Simulation summary

When rhombohedral BiFeO3 in R3c (under uniaxial strain of +3% in the [0001] direction, other dimensions fixed) is calculated with DFT-PBEsol (remark: not the ground state), the net magnetization is 0.7 Bohr magnetons per atom. Experiment gives BiFeO3 (perovskite) a saturation moment per atom of 0.01 μB (in a saturating field, 5 K, weak ferromagnetism of canted antiferromagnet, epitaxial film, SQUID magnetometry).
When FeNi2Pb2 in Pnma is calculated with DFT-PBE, the net magnetization is 0.6 Bohr magnetons per atom.
When YCrO3 in Pnma (spins alternating (010) planes) is calculated with AM05, the net magnetization is 0.0 Bohr magnetons per atom.
We ran DFT-PBE on HfO4V in Pmc21 (+0.5% [001] uniaxial strain) and found that its net magnetization is 0.2 Bohr magnetons per atom.
We ran DFT-PBEsol on MnNbO4 in Cmmm (remark: not the ground state) and found that its net magnetization is 0.7 Bohr magnetons per atom.
When Fe3Lu2Ru3Si4 in P2/m is calculated with DFT-PBEsol, the net magnetization is 0.3 Bohr magnetons per atom.
We ran DFT-PBEsol on MnW in R-3m (remark: not the ground state) and found that its net magnetization is 0.7 Bohr magnetons per atom.
We ran DFT-PBEsol on Mn2Cu3 in I4/mmm (+1% uniaxial strain along [100], other dimensions held) and found that its net magnetization is 1.5 Bohr magnetons per atom.
When Cr3Cu4NiO8 in C2/m is calculated with DFT-r2SCAN, the net magnetization is 0.1 Bohr magnetons per atom.
We ran DFT-r2SCAN on GaMn6Sn in P-6m2 (+1.6% [0001] uniaxial strain) and found that its net magnetization is 1.6 Bohr magnetons per atom.
When a sheet of Ti2Cl3Br3 (+2% biaxial strain in its plane) is calculated with PW91, the net magnetization is 0.2 Bohr magnetons per atom.
We ran DFT-PBEsol on FeMnNaO4 in Imma and found that its net magnetization is 0.3 Bohr magnetons per atom.
When CrFeBr4 in Cm is calculated with LAK, the net magnetization is 1.3 Bohr magnetons per atom.
We ran PBE+U on Cs6Ni2O5 in C2/m and found that its net magnetization is 0.0 Bohr magnetons per atom.
When Fe2Ni5Pt in Pmmm is calculated with DFT-r2SCAN, the net magnetization is 1.3 Bohr magnetons per atom.
We ran r²SCAN+rVV10 on CrGe3La in P63/mmc (biaxially strained by -3% in the (0001) plane) and found that its net magnetization is 0.4 Bohr magnetons per atom. Measurements on unstrained CrGe3La (hexagonal, P63/mmc) find a saturation moment per atom of 0.25 μB.
We ran DFT-PBEsol on KEuPd5Cu5 in Cmm2 (+0.75% biaxial strain in the (001) plane) and found that its net magnetization is 0.6 Bohr magnetons per atom.
We ran DFT-PBEsol on Co3FePt4 in P-4m2 (biaxially strained by +0.75% in the (001) plane) and found that its net magnetization is 1.1 Bohr magnetons per atom.
When Co4Hf5Ni in P4/mmm ((001) biaxial strain, ε∥ = +3%, ε⊥ = 0) is calculated with DFT (LDA), the net magnetization is 0.0 Bohr magnetons per atom.
When Co3Cu3Pt2 in P4mm is calculated with LAK, the net magnetization is 0.8 Bohr magnetons per atom.
When CrCsP2Se7 in C2 (at 0.5 gigapascals) is calculated with DFT-PBE, the net magnetization is 0.3 Bohr magnetons per atom.
We ran LDA+U on CoF3 in R-3c and found that its net magnetization is 1.0 Bohr magnetons per atom.
We ran DFT-PBEsol on CsMo2O8V in P-3m1 and found that its net magnetization is 0.2 Bohr magnetons per atom.
We ran DFT-PBEsol on MnCoSn2 in Fm-3m (-0.8% biaxial strain in the (111) plane) (remark: not the ground state) and found that its net magnetization is 0.8 Bohr magnetons per atom.
When RuNi2Cu2 in C2/m (-3% biaxial strain in the (100) plane) is calculated with DFT-PBEsol, the net magnetization is 0.4 Bohr magnetons per atom.
We ran DFT-PBEsol on BaCaO4V in I4mm ((100) biaxial strain, ε∥ = +3%, ε⊥ = 0) and found that its net magnetization is 0.1 Bohr magnetons per atom.
We ran DFT-PBE on Sr2NiTeO6 in P4/mcc (remark: not the ground state) and found that its net magnetization is 0.1 Bohr magnetons per atom.
We ran r²SCAN+rVV10 on CrNSiW in Pmm2 (lattice parameters set to WMoSiN values) and found that its net magnetization is 0.5 Bohr magnetons per atom.
We ran DFT-PBEsol on Cr2S4Ti in C2/m (+2% [001] uniaxial strain) and found that its net magnetization is 0.8 Bohr magnetons per atom.
We ran PBE+U on CrLiO2 in C2/m and found that its net magnetization is 0.0 Bohr magnetons per atom.
We ran DFT-PBEsol on CoGeRuSi in Pmn21 and found that its net magnetization is 0.1 Bohr magnetons per atom.
We ran revPBE on Co2Fe3 in I4/mmm (biaxially strained by +1.5% in the (001) plane) and found that its net magnetization is 2.3 Bohr magnetons per atom.